1. Ta (Im-3m), at 2 GPa: EAM (force field) average volume per atom 17.8 Å3/atom; vs measured: Ta (Im-3m) at ambient pressure: volume = 18.06 Å³/atom (diffraction)
2. ordered HgSe0.5Te0.5 (R3m): Stillinger-Weber (force field) average volume per atom 30.8 Å3/atom
3. Ti-Mo-Al compound TiMo6Al (Pm-3), +1.5% uniaxial deformation along [111]: PET-OMat-S (machine-learned potential) average volume per atom 15.8 Å3/atom
4. PbBi6Te10 (R-3m): PET-OMat-S+D3(BJ) (machine-learned potential) average volume per atom 33.7 Å3/atom; vs measured: volume = 33.75 Å³/atom (diffraction)
5. Ga2ScInN4 (P2/m): LDA average volume per atom 10.5 Å3/atom
6. Sn2HfGeSi2N8 (Cm), +1.6% uniaxial deformation along [001]: SevenNet-0+D3(BJ) (machine-learned potential) average volume per atom 11.1 Å3/atom
7. Na2AlBC2 (P-6m2), at a pressure of 4 GPa: LAK average volume per atom 11.8 Å3/atom
8. ordered Sn0.5Ge0.5 (P63mc), at a pressure of 0.5 GPa: GGA-PBEsol average volume per atom 28.2 Å3/atom